We ran AM05 on Ge5 Nb1 Si1 Ti2 (space group C2, no. 5) (at 4 GPa) and found that its density of states within about 0.2 eV of the Fermi level is 0.327 states/eV per atom.
When Pt2Ni3CoAl6 (space group Amm2) is calculated with MS-B86bl (remark: doubtful: it includes the strain energy of another functional's geometry), the formation energy is -0.79 eV/atom.
We ran optB88-vdW on Ti2Ni4ZnAl (space group P-3m1) and found that its volume is 13.3 Å³/atom.
When Al1 Rh6 Zr1 (space group P4/mmm, no. 123) (-2% biaxial strain in the (001) plane) is calculated with r2SCAN (remark: doubtful), the energy relative to the unstrained cell is 11.10 meV/atom.
We ran PBEsol on U3Fe2NiAl3 (space group P-62m) (remark: doubtful; without LO-TO splitting) and found that its highest zone-center phonon frequency is 408 cm-1.
When Cu2 Ga2 La1 (space group P4/nmm, no. 129) is calculated with SCAN, the density of states within about 0.2 eV of the Fermi level is 0.580 states/eV per atom.
When Ta2Mn2FeAl (space group Cmcm) is calculated with MS0, the density of states within about 0.4 eV of the Fermi level is 0.644 states/eV per atom, the spin polarisation near the Fermi level is 31.24 % and the largest spin moment on one atom is 1.764 μB.
When Sr2RhFeSn2 (space group P-4m2) is calculated with PBEsol+DMFT (remark: not the ground state), the largest lasting moment of a d shell in the paramagnet is 1.786 μB, the largest instantaneous moment of a d shell is 2.311 μB and the mass enhancement of the quasiparticles is 2.455.
When As1 S1 Sc3 Se1 (space group Imm2, no. 44) is calculated with PBEsol (remark: without LO-TO splitting), the highest zone-center phonon frequency is 314 cm-1.
When Ag6ZnGa (space group P-6m2) (at 9 GPa) is calculated with r2SCAN (remark: doubtful: two programs disagree under PBEsol), the refractive index at 193 nm is 1.123.
We ran rVV10 on C10H8N3O6V (space group C2, no. 5) and found that its volume is 9.9 Å³/atom. As measured, C10H8N3O6V (C2) has a volume of 10.31 Å³/atom (293 K, diffraction).
When ordered GeSe0.75Te0.25 (space group Pm, no. 6) (-0.8% uniaxial strain along [010]) is calculated with r2SCAN+rVV10, the longest distance from Se to its first shell of neighbours is 2.577 Å and the mean transverse strain is 0.406 %.
We ran MACE-MPA-0 (machine-learned potential) on Hf3 N6 V1 Zr2 (space group P3m1, no. 156) (+2% biaxial strain in the (0001) plane) and found that its energy relative to the unstrained cell is 14.56 meV/atom and its mean in-plane stress, positive in tension is 10.14 GPa.
When Fe1 S4 Ti2 (space group Fd-3m, no. 227) is calculated with SevenNet-l3i5 (machine-learned potential) (remark: not the ground state), the bulk modulus is 99 GPa.
We ran PBEsol on Hg2 Mn2 S1 Te3 (space group R3m, no. 160) (remark: not the ground state) and found that its volume is 29.9 Å³/atom.
We ran PET-OMat-S (machine-learned potential) on Ag5 Al6 (space group Immm, no. 71) (at 1.5 GPa) (remark: doubtful: it relaxed to a cell whose proportions differ from the given one's by over 8%) and found that its volume is 17.3 Å³/atom.